DFT results

With MEAM (force field), we obtain for Fe3Co4Ni5 [P2/m] a volume per atom of 11 A^3/atom.

With DFT (PBE), we obtain for a 2D slab of VHfS$_{4}$ (remark: doubtful) an electron work function of 5.7 eV.

Calculations on NiTi$_{2}$ [Fd-3m, #227] (under 4.5 GPa pressure) with MEAM (force field) yield a volume per atom of 14 A^3/atom. When NiTi2 (Fd-3m) at ambient pressure is measured, the volume is 14.94 Å³/atom (diffraction).

With rev-vdW-DF2, we obtain for LiP$_{2}$VSe$_{6}$ [C2, #5] a Li-site bond length averaged over the 6 nearest neighbours of 2.748 Å.

With SevenNet-l3i5 (machine-learned potential), we obtain for Ta$_{3}$ZrSi$_{8}$ [Amm2, #38] a volume per atom of 15 A^3/atom.

Calculations on Al$_{7}$GaP$_{8}$ [R3m, #160] ((11-20) in-plane biaxial strain of +2%, no out-of-plane cell relaxation) with DFT (PBEsol) yield a hole effective mass m$_{h}$* harmonically averaged over directions of 0.354 mₑ, an energy relative to the unstrained structure of 10.11 meV atom⁻¹ and a ⟨σ$_{∥}$⟩ (tension positive) of 3.863 GPa.

With DFT (PBE), we obtain for Sc3PbC [Pm-3m] (+0.75% biaxial strain in the (001) plane) a crystal density of 6.125 g/cm³, a mean nearest-neighbour (NN) spacing of 2.475 Å, a minimum distance from Sc to its nearest neighbors of 2.273 Å, a maximum first-shell bond length around scandium of 2.297 Å and an ε$_{⊥}$ (normal to the (001) plane) of -0.293 %.

Calculations on a 2D slab of V$_{3}$Se$_{4}$S$_{2}$ (same cell size and shape as Sn$_{3}$Se$_{4}$S$_{2}$) with PW91 yield a magnetic moment of 0.3 Bohr magnetons per atom.

With DFT (PBE), we obtain for Fe$_{4}$GeSi$_{3}$ [R3, #146] (+2% isotropic strain within the (0001) plane) a cell parameter a of 6.495 Å, a lattice parameter c of 7.774 Å, a crystal density of 6.670 g/cm³, a mean nearest-neighbour (NN) spacing of 2.317 Å, a minimum distance from Si to its nearest neighbors of 2.316 Å and a maximum first-shell bond length around silicon of 2.847 Å.

With rSCAN, we obtain for lonsdaleite (carbon) ((10-10) in-plane biaxial strain of -4.5%, no out-of-plane cell relaxation) a theoretical electronic band gap of 3.1 eV. As measured, unstrained C (diamond, Fd-3m) has a band gap of 5.4 eV (298 K).

With HSE03, we obtain for LuScSi2O7 [C2] a theoretical electronic band gap of 6.4 eV.

Calculations on AlTi$_{2}$La$_{3}$O$_{9}$ [P-3m1, #164] with DFT (PBEsol) yield a magnetic moment of 0.1 Bohr magnetons per atom.

Calculations on Ni$_{2}$GeSi [Pmc2$_{1}$, #26] (+0.5% isotropic strain within the (010) plane) with DFT (PBE) yield a volume per atom of 13 A^3/atom.

With DFT-LDA, we obtain for FePd (iron palladium) [R-3m, #166] a DOS within ~0.2 eV of E$_{F}$ of 0.950 states/eV per atom, an average v$_{F}$ of 3.599 10⁵ m/s, a near-E$_{F}$ spin polarization of -68.64 % and a maximum spin magnetic moment on a single atom of 2.836 Bohr magnetons. As measured, FePd (CuAu type, P4/mmm) has an ordered moment of 2.9 μB (for Fe, ordered state).

With DFT (PBEsol), we obtain for SnCdMgGeO$_{6}$ [R3, #146] ([1-100] axis strained uniaxially by +2%) a hole effective mass m$_{h}$* harmonically averaged over directions of 1.993 mₑ, an energy relative to the unstrained structure of 3.203 meV atom⁻¹ and an axial stress under uniaxial loading (tensile positive) of 4.632 GPa.

Calculations on Al4PAs2Sb [Aem2] with DFT (PBEsol) (remark: doubtful) yield a hole effective mass m$_{h}$* harmonically averaged over directions of 0.237 mₑ.